Computed values

compound, space group, system, functional, result, measured
lead(IV) oxide, No. 62, -, r²SCAN, volume per atom 13 A^3/atom, PbO2 (P42/mnm): volume 13.88 Å³/atom (diffraction)
YGe2, No. 141, -2% biaxial strain in the (001) plane, GGA-PBEsol, computed bandgap 0.0 eV, "unstrained YGe2 (Cc (tetragonal), I41/amd): band gap 0 eV (a metal, no gap)"
AlScY2N4, No. 12, -, optB86b-vdW, computed bandgap 0.3 eV, -
BiAg, No. 194, -, PET-MAD-S 1.6 (machine-learned potential), E_form 0.1 eV per atom, -
Pd7Ge, No. 225, -1.2% biaxial strain in the (001) plane, rSCAN, mean density of states in a window of roughly ±0.2 eV centred on EF 1.219 states/eV per atom, -
KSeO4, P-1, -, MACE-MPA-0 (machine-learned potential), E_form -1.1 eV per atom, -
C4H9NO4S, No. 7, -, rVV10, E_form -0.6 eV per atom, -
C8H6N2O2Se4, No. 2, -, rVV10, computed bandgap 0.5 eV, -
InPt4Ce, No. 216, -, LDA (VWN), mean density of states in a window of roughly ±0.2 eV centred on EF 0.859 states/eV per atom, -
GaNi2Ti, No. 123, -1.6% biaxial strain in the (001) plane, r²SCAN, volume per atom 13 A^3/atom, unstrained GaNi2Ti (Fm-3m): volume 12.71 Å³/atom (diffraction)
Ni3CoCa2, No. 12, "+3.6% uniaxial strain along [010], other dimensions held", HSE, magnetization M 0.1 μB per atom, -
PdIrLa, No. 74, +3% biaxial strain in the (001) plane, r²SCAN, mean density of states in a window of roughly ±0.2 eV centred on EF 0.580 states/eV per atom; strain energy per atom 13.38 meV per atom; direction-averaged in-plane stress σip (positive for tension) 3.440 GPa, -